Crystal	Symmetry	Case	Functional	Result	expt.
Tm5(BO3)2F9	C2/c	-	DFT (r2SCAN)	elastic constant (C11) 174 GPa; elastic constant (C12) 98.3 GPa; elastic constant (C13) 81.0 GPa; elastic constant (C22) 236 GPa; elastic constant (C23) 121 GPa; elastic constant (C33) 281 GPa	-
rhombohedral CaEuNBr	R3m, No. 160	-	DFT (r2SCAN)	calculated band gap 0.2 eV	-
Cs4PdP2Se8	P21/c	-	r²SCAN+rVV10	electrons per atom (filled shells, Cs 5p) 6.0; band centre from the valence band top (filled shells, Cs 5p) -8.02 eV; electrons per atom (filled shells, Pd 4d) 9.0; band centre from the valence band top (filled shells, Pd 4d) -2.35 eV; electrons per atom (filled shells, P 3p) 2.9; electrons per atom (filled shells, Se 4p) 4.6	-
rhombohedral Sc₄RhCu₂In intermetallic	R3̄m, No. 166	-	DFT (r2SCAN)	plasma frequency 3.98 eV; rms Fermi velocity 4.32 ×10⁵ m/s; resistivity times mean free path 13.9 ×10⁻¹⁶ Ω m²; lowest plasma frequency 3.68 eV; highest plasma frequency 4.13 eV; resistivity times mean free path along best axis 13.0 ×10⁻¹⁶ Ω m²	-
tetragonal TaFeNi₂ intermetallic	P4/mmm, No. 123	-	DFT (r2SCAN)	site moments (Ta) -0.36 μB; site moments (Fe) 1.89 μB; site moments (Ni) -0.16 μB	-
θ-CuAl₂	-	-	DFT (r2SCAN)	bulk modulus 115 GPa	bulk modulus = 117 GPa (powder, equation of state fit)
EuZnPH	P63mc	-	DFT (r2SCAN)	field gradient Vzz (Eu) -1.32 ×10²¹ V/m²; field gradient's asymmetry (Eu) 0.00; quadrupole coupling size (Eu) 28.9 MHz; highest NQR line (Eu) 8.66 MHz; field gradient Vzz (Zn) -0.53 ×10²¹ V/m²; field gradient's asymmetry (Zn) 0.00	-
orthorhombic Ba₂Cu₂In intermetallic	Cmmm, No. 65	-	DFT (r2SCAN)	plasma frequency 4.02 eV; rms Fermi velocity 5.44 ×10⁵ m/s; resistivity times mean free path 17.5 ×10⁻¹⁶ Ω m²; lowest plasma frequency 3.26 eV; highest plasma frequency 4.66 eV; resistivity times mean free path along best axis 13.5 ×10⁻¹⁶ Ω m²	-
hexagonal scandium silver germanide (ScAgGe)	P6̄m2, No. 187	-	DFT (r2SCAN)	mean Bader basin volume (Sc) 11.9 Å³; mean Bader basin volume (Ag) 22.1 Å³; mean Bader basin volume (Ge) 22.3 Å³	-
Ca2RhPd3Ga4	P-4m2	-	DFT (r2SCAN)	interband ε2 (3 eV) 5.9; interband ε2 (5 eV) 5.3	-
NbV2Ir	Ama2	-	DFT (r2SCAN)	permittivity at 633 nm (ε1) -5.4; permittivity at 633 nm (ε2) 40	-
hexagonal Hf₅PdSn₃ intermetallic	P6₃/mcm, No. 193	119Sn Mössbauer spectroscopy	DFT (r2SCAN)	isomer shift against CaSnO3 or SnO2 (Sn) 1.62 mm/s; quadrupole splitting (Sn) -0.55 mm/s; field gradient Vzz (Sn) 6.60 ×10²¹ V/m²; field gradient's asymmetry (Sn) 0.25	-